Computed values

[r2SCAN meta-GGA] In3AuCa [I4mm, tetragonal]: mean atomic volume = 25.2 A^3/atom
[r2SCAN meta-GGA] In2Li3 [R-3m, rhombohedral], biaxially strained by +0.5% in the (0001) plane: mean atomic volume = 19.0 A^3/atom [observed: unstrained In2Li3 (R-3m): volume 19.18 Å³/atom (diffraction)]
[r²SCAN+D3(BJ)] 4H-GaSe: mean atomic volume = 24.5 A^3/atom [observed: volume 24.41 Å³/atom (diffraction)]
[PET-OMat-S (machine-learned potential)] Co5GaAs [P4/mmm]: mean atomic volume = 12.2 A^3/atom